Computed values

rhombohedral Sc₈C₃NSe₃ [R3̄m, no. 166] | r2SCAN | average volume per atom 16.6 Å³ per atom
LuNiGe [Pnma] | r2SCAN | average volume per atom 16.6 Å³ per atom
NdPdGe2 [Cmcm] | r2SCAN | average volume per atom 20.4 Å³ per atom
orthorhombic CuGaAl₂ [Cmcm, no. 63] | r2SCAN | average volume per atom 15.6 Å³ per atom
tetragonal Li₂BaTiSe₄ [I4̄2m, no. 121] | r²SCAN+rVV10 | average volume per atom 25.9 Å³ per atom
cubic K₃BiSe₃ [P2₁3, no. 198] | r²SCAN+rVV10 | average volume per atom 32.5 Å³ per atom [lab value: volume 32.79 Å³/atom (100 K, diffraction)]
La6Ir3Sn [P21/m] | r2SCAN | average volume per atom 30.6 Å³ per atom
SrMnSi2O6 [C2/c] | r²SCAN+U | average volume per atom 12.1 Å³ per atom
tetragonal CrPt₆Ag [P4/mmm, no. 123] | r2SCAN | average volume per atom 15.2 Å³ per atom
tetragonal LaBi₂Cu₂O₄Se₂ [I4/mmm, no. 139] | r²SCAN+rVV10 | average volume per atom 17.4 Å³ per atom
cubic LiLuNiSn [F4̄3m, no. 216] | r2SCAN | average volume per atom 16.5 Å³ per atom
La4PtPSe2 [P2/m] | r²SCAN+rVV10 | average volume per atom 28.0 Å³ per atom
monoclinic C₁₀H₁₀AuN₂O₂S₈ [P2₁/c, no. 14] | r²SCAN+rVV10 | average volume per atom 12.5 Å³ per atom
Sc3Co2Pd [P4/mmm] | r2SCAN | average volume per atom 16.3 Å³ per atom
monoclinic La₂IrGa₂ [C2/m, no. 12] | r2SCAN | average volume per atom 24.1 Å³ per atom
orthorhombic Ti₂NbGe₆ [C222, no. 21] | r2SCAN | average volume per atom 15.9 Å³ per atom